{"formula": "Ag2Pd3O8", "sg": "C2/m", "xc": "r²SCAN", "volume [Å³ per atom]": 12}
{"formula": "PtI3Cl", "sg": "P-1", "xc": "r2SCAN+rVV10", "volume [Å³ per atom]": 33}
{"formula": "La2GeI2", "sg": "R-3m", "xc": "rev-vdW-DF2", "volume [Å³ per atom]": 37, "experiment": "volume 37.51 Å³/atom (diffraction)"}
{"formula": "TiNbAlB6", "sg": "P-6m2", "xc": "r²SCAN", "volume [Å³ per atom]": 9}
{"formula": "Al3HTe4", "sg": "C2", "case": "NM calculation", "xc": "HSE", "volume [Å³ per atom]": 31}
{"formula": "Fe7O12", "sg": "R-3", "xc": "r2SCAN+U", "volume [Å³ per atom]": 10}
{"formula": "TiVN2", "sg": "F-43m", "case": "no spin", "xc": "r²SCAN", "volume [Å³ per atom]": 9}
{"formula": "KEuI3", "sg": "Cmcm", "xc": "GGA-PBE", "volume [Å³ per atom]": 45}
{"formula": "SrGe2", "sg": "P6/mmm", "xc": "r²SCAN", "volume [Å³ per atom]": 26, "experiment": "SrGe2 (P-3m1): volume 25.11 Å³/atom (diffraction)"}
{"formula": "NaMnF5", "sg": "P21", "xc": "r2SCAN+U", "volume [Å³ per atom]": 13}
{"formula": "rock-salt SnS", "sg": "Fm-3m", "xc": "GGA-PBE", "volume [Å³ per atom]": 25, "experiment": "volume 24.39 Å³/atom (diffraction)"}
{"formula": "Cu5ZnO8", "sg": "I-4m2", "xc": "r²SCAN", "volume [Å³ per atom]": 10}
{"formula": "BaYCu2Ge2", "sg": "P-3m1", "xc": "r²SCAN", "volume [Å³ per atom]": 22}
{"formula": "SrSiS3", "sg": "P212121", "xc": "r2SCAN+rVV10", "volume [Å³ per atom]": 24}
{"formula": "CuMn2F6", "sg": "P-1", "xc": "r2SCAN+U", "volume [Å³ per atom]": 12}
{"formula": "Li2PtO2", "sg": "Immm", "xc": "r²SCAN", "volume [Å³ per atom]": 11}
{"formula": "ZnBr2", "sg": "R-3m", "xc": "r2SCAN+rVV10", "volume [Å³ per atom]": 25, "experiment": "ZnBr2 (I41/acd): volume 29.42 Å³/atom (diffraction)"}
{"formula": "KLiSiF6", "sg": "Cmc21", "xc": "r²SCAN", "volume [Å³ per atom]": 12}
{"formula": "La3CuGeS7", "sg": "P63", "xc": "r2SCANh", "volume [Å³ per atom]": 23, "experiment": "volume 22.41 Å³/atom (296 K, diffraction)"}
{"formula": "Cs3Fe2Cl9", "sg": "P63/mmc", "xc": "r2SCAN+rVV10", "volume [Å³ per atom]": 28, "experiment": "volume 28.79 Å³/atom (diffraction)"}
{"formula": "MnOF3", "sg": "P42/mnm", "xc": "r2SCAN+rVV10", "volume [Å³ per atom]": 11}
{"formula": "Gd2AgAu2", "sg": "Immm", "xc": "r²SCAN", "volume [Å³ per atom]": 23}
{"formula": "LuOCl", "sg": "P4/nmm", "xc": "r2SCAN+rVV10", "volume [Å³ per atom]": 16}
{"formula": "MnFeOF4", "sg": "C2/c", "xc": "r2SCAN+U", "volume [Å³ per atom]": 12}
{"formula": "Eu2PI", "sg": "R-3m", "xc": "r2SCAN+rVV10", "volume [Å³ per atom]": 31, "experiment": "volume 32.98 Å³/atom (diffraction)"}
{"formula": "MgTi2SnO6", "sg": "P-3", "xc": "r2SCAN+rVV10", "volume [Å³ per atom]": 13}
{"formula": "CrP", "sg": "Pnma", "xc": "r²SCAN", "volume [Å³ per atom]": 14, "experiment": "volume 12.47 Å³/atom (diffraction)"}
{"formula": "ZnMo3S4", "sg": "P1", "xc": "r²SCAN", "volume [Å³ per atom]": 18}
{"formula": "Th2Zr4H13", "sg": "Imm2", "xc": "r²SCAN", "volume [Å³ per atom]": 10}
{"formula": "Rb2PdTeO5", "sg": "Imma", "xc": "r²SCAN", "volume [Å³ per atom]": 15}
{"formula": "La3MgN", "sg": "Pm-3m", "xc": "r²SCAN", "volume [Å³ per atom]": 28}
{"formula": "SrPtGe2Sb", "sg": "I4mm", "xc": "r²SCAN", "volume [Å³ per atom]": 23}